Electronic dielectric constant: theory against experiment

RbC10 (Im-3): calculated: r2SCAN shifted to the HSE06 gap 13.7 | lab: 7.1 (low-frequency limit of electronic response from energy loss function, EELS)
rock-salt SrS: calculated: PBE0 4.16; HSE06 4.2; r2SCAN 4.27; r2SCAN, on the r2SCAN+rVV10 structure 4.29; LDA 4.99 | lab: 4.4 (rock-salt); 4.36 (rock-salt)
MnWO4 (P2/c): calculated: PBE0 4.56; PBEsol 9.74; LDA 14.3; HSE06 4.6; PBE 7.66 | lab: 5.59 (monoclinic wolframite-type, single crystal, along a, 10 K, polarized infrared reflectivity); 6.25 (monoclinic wolframite-type, single crystal, along c, 10 K, polarized infrared reflectivity)
ThO2 (Fm-3m): calculated: r2SCAN shifted to the HSE06 gap 4.17; PBEsol+D3(BJ)-ATM 4.914; HSE06 4.27; PBEsol 4.879; r2SCAN 4.51 | lab: 4.7 (295 K, infrared ellipsometry); 4.3 (square of refractive index above lattice frequencies)
ZrSiO4 (I41/amd): calculated: r2SCAN+D3 3.87; r2SCAN 3.877; PBE 4.161; LDA 4.16; HSE06 3.68 | lab: 3.84 (zircon, above 10^12 Hz)
CdAs2 (I4122): calculated: r2SCAN and r2SCAN+rVV10 12.5; r2SCAN, on the structure from r2SCAN+rVV10 12.46; r2SCAN 12.44; r2SCAN+D4 with independent particles and HSE06's gap 12.15; r2SCAN+rVV10 shifted to the HSE06 gap 12.2 | lab: 10 (high-frequency reflectivity)
α-SnS: calculated: PBE0 10.5; PBE 13.3; PBEsol 18.3; r2SCAN 12.45; LDA 19.7 | lab: 14 (single crystal, along c, 300 K, oscillator fit to polarised far-infrared reflectivity); 19 (single crystal, along b, 300 K, oscillator fit to polarised far-infrared reflectivity)
orthorhombic La2CuO4: calculated: r2SCAN+U with independent particles and r2SCAN+U's gap 5.44; r2SCAN shifted to the HSE06 gap 4.76; HSE06 4.76; PBEsol+U 6.18 | lab: 5; 6 (optical reflectance)
monoclinic TlGaS2 (C2/c): calculated: r2SCAN 6.32; r2SCAN+rVV10 shifted to the HSE06 gap 6.47 | lab: 6.35 (in the basal plane, 300 K, Wemple-DiDomenico fit to the visible and near-infrared index)
TiS2 (P-3m1): calculated: r2SCAN 14.87 | lab: 13.7 (in the basal plane, infrared reflectivity)
rutile (TiO2): calculated: PBE 7.924; r2SCAN 6.997; HSE06 6.01; LDA 8.029; PBE0 5.96 | lab: 7 (rutile); 6.34 (average over crystal directions); 7.37 (rutile, weighted mean over directions); 7.3 (rutile, square of refractive index)
alpha-BiB3O6: calculated: r2SCAN, on the r2SCAN+rVV10 structure 3.45; LDA 3.73; HSE06 3.08; PBEsol 3.495; PBE0 3.08 | lab: 2.9 (monoclinic, single crystal, along b, 300 K, polarized IR reflectivity); 3.3 (monoclinic, single crystal, along c, 300 K, polarized IR reflectivity)